{"compound": "cubic BeHg₃S₄", "space_group": "P-43m", "system": "P = 0.5 GPa", "method": "r2SCAN", "atomic volume [Å³/atom]": 22.4}
{"compound": "tetragonal AuAlTi₂O₆", "space_group": "P4/mmm", "system": "P = 12 GPa", "method": "HSEsol", "atomic volume [Å³/atom]": 10.1}
{"compound": "Be2Sn2P3Bi", "space_group": "C2", "method": "r2SCAN", "atomic volume [Å³/atom]": 22.2}
{"compound": "orthorhombic phosphorus trifluoride (PF₃)", "space_group": "Ama2", "system": "P = 8 GPa", "method": "rev-vdW-DF2", "atomic volume [Å³/atom]": 12.2}
{"compound": "VSiP", "space_group": "P4/nmm", "method": "HSE06", "atomic volume [Å³/atom]": 12.9}
{"compound": "tetragonal La₂Rh₄FeAs₃", "space_group": "P-4m2", "method": "PBEsol", "atomic volume [Å³/atom]": 17.7}
{"compound": "trigonal Ba₃FeTa₂O₉", "space_group": "P-3m1", "system": "(0001) biaxial strain, ε = +3%", "method": "r²SCAN+rVV10", "atomic volume [Å³/atom]": 14.1}
{"compound": "orthorhombic Zr₆TiV₃Ag₂", "space_group": "Cmcm", "method": "r2SCAN", "remark": "not the ground state; doubtful", "atomic volume [Å³/atom]": 19.8}
{"compound": "NaK3ZrSe2S2", "space_group": "Cmm2", "method": "r2SCAN", "atomic volume [Å³/atom]": 52.6}
{"compound": "hexagonal CsScS₂", "space_group": "P6₃/mmc", "system": "P = 1.5 GPa", "method": "PET-OMAD-S (machine-learned potential)", "atomic volume [Å³/atom]": 24.0}
{"compound": "orthorhombic chlorine (Cl)", "space_group": "Pbca", "system": "P = 6 GPa", "method": "rVV10", "remark": "doubtful: it relaxed to a cell whose proportions differ from the given one's by over 8%", "atomic volume [Å³/atom]": 20.9, "measured": "Cl (Cmce) at ambient pressure: volume 27.89 Å³/atom (55 K, diffraction)"}
{"compound": "orthorhombic Au₄AgIn", "space_group": "Cmmm", "method": "PET-MAD-S 1.6 (machine-learned potential)", "atomic volume [Å³/atom]": 18.5}
{"compound": "rhombohedral LiPrS₂", "space_group": "R-3m", "method": "PBEsol", "atomic volume [Å³/atom]": 20.8}
{"compound": "Pt5NiAu4", "space_group": "P4/mmm", "method": "BEEF-vdW", "atomic volume [Å³/atom]": 16.5}
{"compound": "rhombohedral Ag₃AuSe₂", "space_group": "R32", "method": "PBEsol", "atomic volume [Å³/atom]": 21.3, "measured": "Ag3AuSe2 (I4132): volume 20.62 Å³/atom (diffraction)"}
{"compound": "trigonal Ti₂Pt₃S₄Se₆", "space_group": "P3m1", "system": "P = 8 GPa", "method": "rev-vdW-DF2", "atomic volume [Å³/atom]": 18.1}
{"compound": "triclinic C₁₄H₁₀N₄O₄", "space_group": "P-1", "system": "P = 1 GPa", "method": "r²SCAN+D3(BJ)", "atomic volume [Å³/atom]": 9.5, "measured": "C14H10N4O4 (P-1) at ambient pressure: volume 10.53 Å³/atom (298 K, diffraction)"}
{"compound": "Lu6UO12", "space_group": "R-3", "method": "r2SCAN", "atomic volume [Å³/atom]": 13.4}
{"compound": "HfVCSi", "space_group": "R3m", "method": "r2SCAN", "atomic volume [Å³/atom]": 13.6}
{"compound": "orthorhombic Fe₃Pt₂PdNi₂", "space_group": "Pmmm", "method": "SevenNet-0 (machine-learned potential)", "remark": "doubtful: it relaxed to a cell whose proportions differ from the given one's by over 8%", "atomic volume [Å³/atom]": 12.4}
{"compound": "trigonal CoPd₂CuSn₄", "space_group": "P3m1", "method": "PBEsol", "atomic volume [Å³/atom]": 18.5}
{"compound": "calcium oxide (CaO)", "system": "+2.4% [110] uniaxial strain", "method": "r2SCAN", "atomic volume [Å³/atom]": 14.0, "measured": "unstrained CaO (Fm-3m): volume 13.95 Å³/atom (298 K, diffraction)"}
{"compound": "trigonal indium monosulfide (InS)", "space_group": "P-3m1", "method": "PET-OMAD-S+D3(BJ) (machine-learned potential)", "atomic volume [Å³/atom]": 24.2, "measured": "InS (Pnnm): volume 23.29 Å³/atom (diffraction)"}
{"compound": "BaSr2Ti3O9", "space_group": "P-3m1", "system": "+1.6% uniaxial strain along [11-20]", "method": "r2SCAN", "atomic volume [Å³/atom]": 12.4}
{"compound": "wadsleyite (magnesium orthosilicate)", "system": "P = 10 GPa", "method": "rigid-ion Morse (force field)", "atomic volume [Å³/atom]": 9.4, "measured": "Mg2SiO4 (Imma) at ambient pressure: volume 9.63 Å³/atom (diffraction)"}
{"compound": "MgLa2CoAg", "space_group": "P4/mmm", "method": "AM05", "atomic volume [Å³/atom]": 25.5}
{"compound": "orthorhombic MgMnO₃", "space_group": "Cmcm", "method": "SevenNet-0 (machine-learned potential)", "remark": "not the ground state", "atomic volume [Å³/atom]": 14.3}
{"compound": "Ir6LiAl5", "space_group": "Cmmm", "method": "r2SCAN", "atomic volume [Å³/atom]": 13.2}
{"compound": "orthorhombic Ag₁₃In₃", "space_group": "Amm2", "system": "+1% [100] uniaxial strain", "method": "BEEF-vdW", "atomic volume [Å³/atom]": 19.5}
{"compound": "triclinic Ge₆TeSe₃S₂", "space_group": "P1", "system": "(001) biaxial strain, ε = -2%", "method": "PBEsol", "atomic volume [Å³/atom]": 21.3}
{"compound": "orthorhombic Lu₄CSeS", "space_group": "Imma", "method": "PBEsol", "atomic volume [Å³/atom]": 21.2}
{"compound": "monoclinic barium bismuthate", "space_group": "C2/m", "system": "(001) biaxial strain, ε = +3%", "method": "PBEsol", "atomic volume [Å³/atom]": 16.9, "measured": "unstrained BaBiO3 (C2/m): volume 16.35 Å³/atom (diffraction)"}